Calculated properties

compound, symmetry, system, method, remark, calculated energy gap [eV], measured
LaCu2InO4, C2/m, -1% biaxial strain in the (001) plane, PBEsol, -, 1.06, -
Y3Al2InN6, #157, -, r2SCANh, -, 2.26, -
TaSbSe5, #6, P = 2 GPa, PBE0, -, 0.00, -
TiSiGe, #22, -, LDA, -, 0.00, -
ScIn2GaO6, #146, (0001) in-plane biaxial strain of +2.4%, PBE0, -, 4.20, -
WTaS4, -, two-dimensional structure, PBE, -, 0.00, -
VPtS4, #12, using the VPtSe4 cell parameters, optB88-vdW, -, 0.00, -
cubic perovskite barium titanate, -, -, PBE0, -, 3.86, "band gap 3.41 eV (thermal gap from high-temperature equilibrium conductivity (above 600 C), conductivity minimum vs PO2)"
Cd2SeTe, P3m1, +1.5% biaxial strain in the (0001) plane, PBE0@PBE, -, 1.55, -
ordered W0.25Mo0.75S2, #187, (0001) in-plane biaxial strain of -1%, PBE0@PBE, -, 1.94, -
TiGeO4, #65, -, PBEsol0, -, 3.55, -
ordered Ge0.4Si0.6, #12, (001) in-plane biaxial strain of +2.4%, GFN1-xTB (tight binding), -, 0.29, -
PZT 50/50, #25, "biaxially strained by +4.5% in the (001) plane, cell otherwise fixed", LDA, "doubtful: the cells may differ in a second way, such as a distortion that only some of them made, so their differences needn't come from the stated change", 2.42, -
GeSiCSn, #31, "under uniaxial strain of +2% in the [001] direction, other dimensions fixed", HSE06, -, 0.63, -
ordered Sn1.5Si3.5C, #156, P = 8 GPa, r²SCAN, -, 0.00, -
Sb2Se2Te, #166, "biaxially strained by +2% in the (0001) plane, cell otherwise fixed", LDA, doubtful: the gap is so narrow that the bands may be crossed or inverted, 0.11, -
CaMnAsBi, I4/mmm, +4.5% biaxial strain in the (001) plane, PBE, -, 0.00, -
Sn4S2TeSe, #6, P = 3 GPa, PBEsol, -, 0.16, -
KNaH2Se2, Pm, -, HSE06@PBE, -, 3.17, -
rubidium niobate, #38, using the KNbO3 cell parameters, GW (G0W0 from PBEsol), -, 3.42, -
M'-type yttrium tantalate, -, "biaxially strained by -2.25% in the (001) plane, cell otherwise fixed", HSE06, -, 5.63, "unstrained YTaO4 (P2/c): band gap 5.1 eV (powder, absorption edge and luminescence excitation)"
Ti2NbAlC2, P3m1, at 3 GPa, PBEsol, -, 0.00, -
zinc-blende Si0.5Ge0.5, -, -, PBE0@PBE, -, 1.67, "Si0.5Ge0.5 (alloy, amorphous): optical gap 1.43 eV (film, hydrogenated a-Si,Ge:H, about 50 at.% Ge, magnetron sputtered, Tauc plot)"
epsilon-FeSi, P213, -, HSEsol, "doubtful: the step to a band edge, which was taken from another method's bands, may not hold here", 1.32, "band gap 0.06 eV (B20, approximate value)"
ordered AlSe0.75S0.25, #156, using the Ga4Se3S cell parameters, optB88-vdW, -, 1.20, -
Mg4SnSiO8, #216, "biaxially strained by +3% in the (001) plane, cell otherwise fixed", PBE0@PBE, -, 5.00, -
GaAl3As4, Cc, -, HSE06, -, 2.10, "Ga0.25Al0.75As (alloy, F-43m): band gap 2.0 eV (300 K, indirect, Schottky barrier photoresponse)"
In2AsSb, Pmn21, -, r²SCAN, -, 0.00, "InAs0.50Sb0.50 (alloy, zinc blende, F-43m): band gap 0.11 eV (film, 5 K, magneto-infrared transmission)"
gallium(II) sulfide, -, two-dimensional structure, PBE, -, 2.41, -
CsKFCl, #123, using the CsRbFCl cell parameters, HSE06@PBE, -, 6.05, -
Sn2Ge2STe3, #8, -, revPBE, -, 0.46, -
ScTaO4, P-4m2, on the lattice of YTaO4, HSE06, -, 4.08, -